Formula	Symmetry	System	Theory	Remark	Result	expt.
La2CdPtO6	R-3	uniaxial strain ε = +1.2% along [1-100]	PBEsol	-	computed minimum direct energy gap 1.790 eV	-
AgCd2AlSe4	Cm	-	HSEsol	-	computed minimum direct energy gap 1.112 eV	-
rock-salt RbF	-	uniaxial strain ε = +2% along [110]	GW (G0W0@PBEsol)	-	computed minimum direct energy gap 9.113 eV	unstrained RbF (Fm-3m): optical gap = 9.5 eV (lowest absorption peak)
BiSe2	P-1	-	HSE06+D3(BJ)	-	computed minimum direct energy gap 1.085 eV; harmonic average of the effective mass of holes over crystal directions 0.319 m_e	-
Co4P4Se3S	R3	(11-20) biaxial strain, ε = +2%	PBEsol	-	computed minimum direct energy gap 1.048 eV	-
AgI3	R-3m	external pressure of 3 GPa	HSE06	-	computed minimum direct energy gap 0.681 eV	-
Ge3SiC4	P-6m2	uniaxially strained by +2% along [11-20], zero transverse strain	HSE06	-	computed minimum direct energy gap 2.204 eV	-
C10H18	P21/c	external pressure of 2 GPa	HSE06+D3	-	computed minimum direct energy gap 7.857 eV	-
Na2AgTl3S6	C2/m	(001) biaxial strain, ε = +2.25%	PBEsol	doubtful: the gap is so narrow that the bands may be crossed or inverted	computed minimum direct energy gap 0.273 eV	-
PbSe	Cmcm	-	HSE06@PBE	-	computed minimum direct energy gap 1.260 eV	PbSe (rocksalt, Fm-3m): smallest direct gap = 0.29 eV (300 K, direct)
Pb3Zn3S2Se4	Cm	lattice parameters set to Cd3Zn3S2Se4 values	HSEsol	-	computed minimum direct energy gap 2.010 eV	-
Ag2HgGeSOTe2	P1	(001) biaxial strain, ε = -1%	HSE06	-	computed minimum direct energy gap 0.302 eV	-
Hf3ZrS5Se3	P3m1	-	HSE06+D3(BJ)	-	computed minimum direct energy gap 1.751 eV	-
CsGaBr6	P1	-	HSE06@PBE	-	computed minimum direct energy gap 3.498 eV	-
SrGeN2O8	C2/m	-	HSE06	-	computed minimum direct energy gap 4.735 eV	-
Sr2SnO4	P21/c	uniaxial strain ε = +0.8% along [010]	HSE06	-	computed minimum direct energy gap 4.082 eV	unstrained Sr2SnO4 (Cmce): optical gap = 4.6 eV (roughly, at an unstated temperature, by optical absorption)
C18H14O2S2	P-1	-	HSE06+D3(BJ)	-	computed minimum direct energy gap 1.778 eV; harmonic average of the effective mass of holes over crystal directions 1.683 m_e	-
C4Br4S3	P-1	(010) biaxial strain, ε = +0.75%	HSE06+D3	-	computed minimum direct energy gap 2.789 eV	-
CH4N2S	P4/nmm	-	HSE06+D3(BJ)	-	computed minimum direct energy gap 5.305 eV	-
W2CrSe4Te2	P3m1	external pressure of 6 GPa	evGW0@r2SCAN	-	computed minimum direct energy gap 0.894 eV	-
SrMg2Te3	P-3m1	-	HSE06	-	computed minimum direct energy gap 2.392 eV; harmonic average of the effective mass of holes over crystal directions 0.308 m_e	-
Ga2AlB2N5	Imm2	+1.8% [010]/[001] shear strain	r2SCAN	-	computed minimum direct energy gap 3.426 eV	-
Cd2Sn2AsSb3	C2	(100) biaxial strain, ε = -2.25%	r2SCANh	-	computed minimum direct energy gap 0.227 eV	-
HfS2	P-3m1	on the lattice of HfSe2	HSE06	-	computed minimum direct energy gap 2.873 eV	-
C2H4N2S2	P21/c	-	DD-RSH-CAM+SOC	-	computed minimum direct energy gap 4.523 eV	-
C2BiO3	C2/m	-	r2SCAN+rVV10	-	computed minimum direct energy gap 2.652 eV	-
HP-clinoenstatite MgSiO3	-	(100) biaxial strain, ε = -1%	PBEsol	-	computed minimum direct energy gap 4.791 eV	unstrained MgSiO3 (enstatite, Pbca): band gap = 8.8 eV (300 K, normal-incidence specular reflectance)
C5H5I3GaN	P21/c	lattice parameters set to C5H5Br3GaN values	DD-RSH-CAM	-	computed minimum direct energy gap 4.699 eV	-
rhombohedral Al4C3	R-3m	+1.2% [1-100]/[11-20] shear strain	r2SCAN	-	computed minimum direct energy gap 2.355 eV	-
MgTiO3	P4mm	-	GW (G0W0@PBE)	-	computed minimum direct energy gap 5.083 eV	MgTiO3 (geikielite, R-3): band gap = 3.7 eV
Ga5Al2Sb7	I-4m2	+2.4% uniaxial strain along [001]	HSE06	-	computed minimum direct energy gap 0.992 eV; strain energy Es 3.434 meV atom⁻¹; stress along the uniaxial loading direction (positive for tension) 1.586 GPa	-
C4H6N2S2Ge	Pmmn	-	r2SCAN+D3(BJ)	-	computed minimum direct energy gap 3.691 eV	-